Computed values

[PBEsol] monoclinic Br2 O2 Sr2 Zn1 in C2/m: wavenumber of the lowest-lying optical phonon at the Brillouin zone centre (negative if imaginary) = 60.47 1/cm, ⟨ε∞⟩ = 3.885, directionally averaged long-wavelength refractive index = 1.971
[TASK] tetragonal Co1 Mo1 Nb2 in P4/mmm, uniaxially strained by +3.6% along [001]: average DOS within approximately ±0.2 eV of the Fermi level = 0.607 states/eV per atom, mean magnitude of the group velocity on the Fermi surface = 4.130 10⁵ m/s, spin polarisation near the Fermi level = 43.80 %, max. atomic spin moment ms = 1.697 μ_B
[r2SCAN] trigonal Al2 As1 Bi3 Ga2 in P3m1: volume per atom = 29.8 A^3/atom
[r2SCAN] Mg3Y6Cu2Ni in Cmmm, +1% biaxial strain in the (010) plane, other dimensions held: average DOS within approximately ±0.4 eV of the Fermi level = 0.705 states/eV per atom, ΔE vs. the undeformed cell = 1.647 meV/atom, half-trace of the in-plane stress tensor (compression negative) = 1.112 GPa
[PBEsol] trigonal Al3 Fe2 in P-3m1, with the lattice vectors of Fe2Ga3: magnetic moment per atom = 0.67 μB/atom
[PBEsol+D3] CdI2-type silicon disulfide, ε = +2.25% along [11-20], all other strain components zero: computed lowest direct bandgap = 1.816 eV
[HSE06] tetragonal Sn1 Sr1 Te4 Tl2 in I-42m (remark: without LO-TO splitting): ω_max(Γ) = 180 1/cm
[PBEsol] KMoCl6 in R-3: average DOS within approximately ±0.2 eV of the Fermi level = 0.729 states/eV per atom, spin polarisation near the Fermi level = 99.55 %, modulus of rigidity (Hill average) = 3.05 GPa, Hill-averaged Young's modulus = 8.29 GPa, stiffness matrix element C11 = 16.18 GPa, stiffness matrix element C12 = 8.40 GPa
[PET-OMAD-S (machine-learned potential)] TiWAu in P-3m1: wavenumber of the lowest-lying optical phonon at the Brillouin zone centre (negative if imaginary) = 79.15 1/cm
[MACE-MPA-0 (machine-learned potential)] monoclinic Cu4 Nb3 O12 Ta1 in C2: volume per atom = 14.6 A^3/atom
[r²SCAN+D3(BJ)] monoclinic Al2 Cu1 I1 Se3 in Cm, under an applied pressure of 2 GPa: computed energy gap = 1.74 eV
[HSE06] tetragonal Ba1 Co2 Sb2 in I4/mmm (remark: doubtful: it relaxed to a cell whose proportions differ from the given one's by over 8%): formation energy = -0.54 eV/atom
[r2SCAN] hexagonal Au1 Cu4 Zr1 in P6/mmm: volume per atom = 14.5 A^3/atom
[PET-OMat-S (machine-learned potential)] Ba3Sb2O8 in R-3m, +2.4% biaxial strain in the (0001) plane, other dimensions held (remark: without LO-TO splitting): ω_max(Γ) = 739 1/cm
[LAK] orthorhombic barium metaniobate (BaNb2O6) in Pbam: computed lowest direct bandgap = 3.818 eV [measured: BaNb2O6 (C2221): band gap 3.84 eV (powder, diffuse reflectance)]
[PBEsol] Au2InGaTe4 in I-42m: bulk elastic modulus = 52 GPa
[PBEsol] NaCdPO4 in I-4, -3% biaxial strain in the (100) plane: ΔE vs. the undeformed cell = 6.268 meV/atom, half-trace of the in-plane stress tensor (compression negative) = -2.216 GPa
[HSE06+D3] Hf2SnS4Se2 in P-3m1: computed lowest direct bandgap = 1.757 eV
[r2SCAN] cubic Co2 Cu1 Nb1 in Fm-3m, +1.5% biaxial strain parallel to (001), zero out-of-plane strain (remark: without LO-TO splitting): ω_max(Γ) = 237 1/cm
[PBEsol] tetragonal Mg2 Si2 Sr1 in I4/mmm: average DOS within approximately ±0.2 eV of the Fermi level = 0.347 states/eV per atom, modulus of rigidity (Hill average) = 37.36 GPa, Hill-averaged Young's modulus = 91.34 GPa, stiffness matrix element C11 = 104.9 GPa, stiffness matrix element C12 = 22.23 GPa, stiffness matrix element C13 = 33.29 GPa
[LAK] rhombohedral C2 Hf1 W2 in R-3m: average DOS within approximately ±0.2 eV of the Fermi level = 0.402 states/eV per atom
[r2SCAN] Cd3Pt4In in I4/mmm: formation energy = -0.44 eV/atom
[DD-r²SCANH] trigonal C2 Si1 Ti1 in P3m1, under an applied pressure of 6 GPa: computed energy gap = 1.53 eV
[HSE06] cubic Ga1 Mn1 in Pm-3m: average DOS within approximately ±0.2 eV of the Fermi level = 0.376 states/eV per atom, spin polarisation near the Fermi level = -15.83 %, max. atomic spin moment ms = 4.268 μ_B